DFT results

When Al3BN2Sb2 in Pm is calculated with HSE06+D3(BJ), the calculated band gap is 0.00 eV.

We ran DFT-HSE06 on BiCl6MgRb in P312 (1.5 GPa) and found that its calculated band gap is 4.99 eV.

When C34H28N4 in C2/m (at 1.5 GPa) is calculated with HSE06+D3(BJ), the calculated band gap is 1.65 eV.

We ran B3PW91 on BeCu2GeS4 in Fmm2 and found that its calculated band gap is 2.02 eV.

When BiKSTe in R3m is calculated with DFT-r2SCAN, the calculated band gap is 1.74 eV.

When AlFe3GeSi in P4mm is calculated with AM05, the calculated band gap is 0.00 eV.

When Zn8S5Se2Te in P3m1 (+1.5% biaxial strain in the (0001) plane, other dimensions held) is calculated with AM05, the calculated band gap is 0.23 eV.

When Ga2MnNi3 in P-3m1 (120° magnetic spiral) is calculated with DFT (LDA), the calculated band gap is 0.00 eV.

We ran r2SCAN0 on Br6Pb2Sr in R-3m (using the CaPb2Br6 cell parameters) and found that its calculated band gap is 4.43 eV.

When ScCuO3 in Pbcm is calculated with DFT-PBEsol, the calculated band gap is 0.95 eV.

When Na2H4InO4Cl in P4/nmm is calculated with GW (G₀W₀@r2SCAN), the calculated band gap is 6.34 eV.

We ran DFT (LDA) on MoNbSe4 in P-3m1 (under uniaxial strain of -3% in the [11-20] direction, other dimensions fixed) and found that its calculated band gap is 0.00 eV.

When C6H3Cl3 in C2/c is calculated with evGW@r2SCAN, the calculated band gap is 7.00 eV.

We ran DFT (LDA) on In4Ga2Sb3As3 in P-4m2 and found that its calculated band gap is 0.00 eV.

We ran SG4 on thiourea phase V (CH4N2S) (6 GPa) and found that its calculated band gap is 2.91 eV.

When AuCuPd6 in P4/mmm (uniaxial strain ∥ [001]: -1.2%) is calculated with DFT (LDA), the calculated band gap is 0.00 eV.

We ran GW (G₀W₀@HSE06) on HS2V in R3m (uniaxial strain ∥ [1-100]: +3%) and found that its calculated band gap is 1.88 eV.

We ran DFT-HSE06 on cobalt(II) oxide in F-43m (noncollinear tetrahedral spin configuration) and found that its calculated band gap is 2.50 eV.

When Co2NiPt2 in R3m is calculated with AM05, the calculated band gap is 0.00 eV.

When Al2Ga3InN6 in C222 is calculated with DFT-HSE06, the calculated band gap is 3.02 eV.

We ran vdW-DF2 on A15 Nb3Si in Pm-3n (ε_biax = +1.2% in the (111) plane) and found that its calculated band gap is 0.00 eV. When unstrained Nb3Si (Pm-3n) is measured, the band gap is 0 eV (a metal, no gap).

We ran LDA (VWN) on O5Sc2Sr2 in P4/mmm and found that its calculated band gap is 1.96 eV.

We ran HSE06+D3(BJ) on C16H22O8 in P-1 (3 GPa) and found that its calculated band gap is 3.80 eV.

We ran TASK on F6LiRb2Rh in Fm-3m and found that its calculated band gap is 2.61 eV.

When CHfTi in P4/nmm is calculated with DFT-HSE06, the calculated band gap is 0.00 eV.

When ordered Al0.8Ga0.2N in I-4m2 is calculated with DFT-HSE06, the calculated band gap is 4.46 eV.

We ran PBEsol+DMFT on Mn2FePtPd2 in P4mm (+1.5% uniaxial strain along [110]) (remark: not the ground state) and found that its calculated band gap is 0.00 eV.

We ran DFT-HSE06 on HfMo2Se2Te4 in P3m1 (on the lattice of TiMo2Se2Te4) and found that its calculated band gap is 0.00 eV.

We ran DFT-HSE06 on Al4B2P3Sb3 in P-4m2 and found that its calculated band gap is 0.35 eV.

When F6MnTc in Fm-3m (FM) is calculated with r2SCAN0, the calculated band gap is 5.26 eV.

We ran DFT-HSE06 on CuIr in I4_1/amd and found that its calculated band gap is 0.00 eV.

When CoGe4Hf4Ni3 in I-42m (ε_biax = +2% in the (001) plane) is calculated with BLYP, the calculated band gap is 0.00 eV.